First-principles data

ZnSnSi2O6 (C2/c, no. 15), biaxial ε∥ = +0.75%, (100) plane
functional: rSCAN
calculated electronic band gap: 3.6 eV

alpha-MoO3 (Pnma, no. 62), [010], [100] shear strain component = +1.8%
functional: DFT-LDA
calculated electronic band gap: 1.3 eV
measured: unstrained MoO3 (orthorhombic layered, Pnma): band gap 3.0 eV

Ca2NiWO6 (Fm-3m)
functional: DFT (PBEsol)
calculated electronic band gap: 0.8 eV

Ti2SrPbO6 (P4mm, no. 99), [110] axis strained by +3%, remaining dimensions unchanged
functional: DFT (PBE)
calculated electronic band gap: 1.8 eV
measured: Pb0.5Sr0.5TiO3 (alloy): optical gap 3.55 eV (film)